Computed values

- 2H-WSe2 [P6_3/mmc], +1% biaxial strain in the (0001) plane, other dimensions held: PBE+D3(BJ) ε(0) 13 [measured: unstrained WSe2 (P63/mmc): static permittivity 16 (in the basal plane)]
- CsLuC2O6 [C2/c]: PBEsol ε(0) 8
- zinc-blende AlAs [F-43m]: PBE ε(0) 12 [measured: static permittivity 10.1 (zincblende, 298 K)]
- monoclinic Al2GaScN4 [Pm], +1.5% biaxial strain in the (010) plane: PBEsol ε(0) 11
- trigonal Al5InN6 [P3m1], at 15 GPa: PBEsol ε(0) 9
- zinc-blende ZnS [F-43m], +2% uniaxial strain along [111], other dimensions held: PBEsol ε(0) 9 [measured: unstrained ZnS (β, F-43m): static permittivity 8.3]
- Mg4CdO5 [Immm]: PBEsol ε(0) 15
- Mo2Se3Te [P3m1], +0.75% uniaxial strain along [0001]: PBE+D3(BJ) (remark: doubtful) ε(0) 16
- β-Li3PO4 [Pmn2_1]: PBEsol ε(0) 6
- monoclinic In3Sc4N7 [C2/m], +1% uniaxial strain along [010]: PBE ε(0) 53
- Ge3TiO8 [C2/m]: PBEsol ε(0) 25
- tetragonal LuSiGeNbO8 [I-4m2]: r2SCAN ε(0) 15
- orthorhombic ZnCdF4 [Cmmm], -3% uniaxial strain along [100]: PBEsol ε(0) 9
- Mg2ZnO3 [Immm], +1% biaxial strain in the (010) plane: PBE ε(0) 17
- 2H-SnS2 [P-3m1], -1.2% biaxial strain in the (0001) plane: PBE+D3(BJ) ε(0) 15 [measured: unstrained SnS2 (P-3m1): static permittivity 17.8 (in the basal plane, infrared reflectivity)]
- zinc-blende BP [F-43m]: PBE ε(0) 9 [measured: static permittivity 11 (zincblende, 300 K)]
- BaSb2O6 [P-31m], on the lattice of SrSb2O6: PBE ε(0) 9
- orthorhombic InSc2N3 [Immm], +2.4% biaxial strain in the (001) plane, other dimensions held: PBEsol ε(0) 60
- trigonal Al2PAs [P3m1]: PBEsol ε(0) 11
- rhombohedral Al2GaInO6 [R3]: PBE ε(0) 14
- chalcopyrite CuGaS2 [I-42d], started as I-42d: PBE (remark: doubtful) ε(0) 12 [measured: static permittivity 9.53 (average over crystal directions)]
- wurtzite GaP, +5.4% shear strain between [0001] and [11-20]: PBEsol (remark: doubtful) ε(0) 12 [measured: unstrained GaP (zincblende, F-43m): static permittivity 11.1 (298 K)]
- orthorhombic GeTiO4 [Cmmm], on the lattice of GeSiO4: PBE ε(0) 30
- CsCuO2 [Cmcm], -0.75% biaxial strain in the (001) plane: PBEsol (remark: doubtful) ε(0) 7